| Compound | Symmetry | System | Theory | Result | measured |
|---|---|---|---|---|---|
| LiScZr15O31 | P1, no. 1 | neutral vacant Zr site | DFT-r2SCAN | total magnetic moment difference (cell with one vacancy minus perfect cell) 0.00 μ_B | - |
| Cu3GaS4 | I-42m, no. 121 | - | DFT-r2SCAN | volume 18 Å3/atom | - |
| HgBe7Te8 | P1, no. 1 | - | DFT-r2SCAN | bulk modulus 56 GPa | - |
| MoN | Pm-3m, no. 221 | - | DFT-PBEsol | elastic shear modulus 205 GPa; Young's modulus E 511 GPa | MoN (P63mc): shear modulus = 190 GPa (ultrasonic sound velocities) |